First-principles data

Mg2Zn2S3Se in P3m1 (+2.4% biaxial strain in the (10-10) plane, other dimensions held) was studied in BLYP+D3, where its electron effective mass m* equals 0.19 mₑ.
Li2HCl in R-3m (+3% uniaxial strain along [1-100], other dimensions held) was studied in PBEsol, where its lowest ω_opt(Γ) (< 0 if imaginary) equals 196.8 cm-1 and its average high-frequency dielectric constant equals 3.472.
rock-salt nickel monoxide (+2.4% biaxial strain in the (001) plane, other dimensions held) was studied in PBE (remark: not the ground state), where its mean nearest-neighbour distance equals 2.103 angstrom, its smallest first-neighbour distance of nickel equals 2.103 angstrom and its longest Ni bond length in the first coordination shell equals 2.153 angstrom.
magnesium germanium nitride in R-3m (+1.6% uniaxial strain along [0001]) was studied in PET-MAD-S 1.6 (machine-learned potential), where its volume equals 9.5 Å^3/atom.
In3Au5O4 in C2/m was studied in revTPSS, where its density of states within about 0.4 eV of the Fermi energy equals 0.180 states/eV per atom.
Within WC, NbTi3O8 in P2/m (-0.5% biaxial strain in the (010) plane) (remark: doubtful) is found to have a density of states within about 0.4 eV of the Fermi energy of 0.326 states/eV per atom.
Within MACE-MPA-0+D3(BJ) (machine-learned potential), a two-dimensional structure of antimony tritelluride (+1.5% biaxial strain in its plane) is found to have an elastic strain energy of 2.822 meV per atom and a mean in-plane 2D stress (positive = tensile) of 0.934 N/m.
Within PBE+U, GdMn4P12 in Im-3 is found to have a lattice constant a of 7.930 angstrom.
Within PBE, Mn4SeTe3 in P4mm (remark: doubtful: it includes the strain energy of another functional's geometry) is found to have an enthalpy of formation of -0.29 eV per atom.
Within PBE, AlNb2Mo3Co7 in R3m (remark: doubtful) is found to have an enthalpy of formation of -0.12 eV per atom.
NaBiGe2P4 in I-4 was studied in PET-OMat-S (machine-learned potential) (remark: without LO-TO splitting), where its ω_max(Γ) equals 367 cm-1.
Within PBE, tetragonal barium titanium oxide (-2% biaxial strain in the (001) plane) is found to have a volume of 13.5 Å^3/atom. In experiments on unstrained BaTiO3 (P4mm), the volume is 12.85 Å³/atom (diffraction).
Cd5ZnSSe5 in Cm (+2.4% uniaxial strain along [010]) was studied in PBEsol+D3(BJ)+SOC, where its calculated Eg equals 0.41 eV.
Within GFN1-xTB (tight binding), SnSi3Ge4 in Amm2 (-1% biaxial strain in the (010) plane) is found to have a volume of 23.8 Å^3/atom.
Within revPBE+U, NaSr2LaTi4O12 in P-42m (-1.6% biaxial strain in the (001) plane) is found to have a calculated Eg (direct) of 2.355 eV.
cubic tripotassium antimonide (at 1 GPa) was studied in HSE06@PBE, where its calculated Eg equals 2.06 eV. Measurements on K3Sb (cubic, Fm-3m) find a band gap of 1.4 eV (p-type photocathode).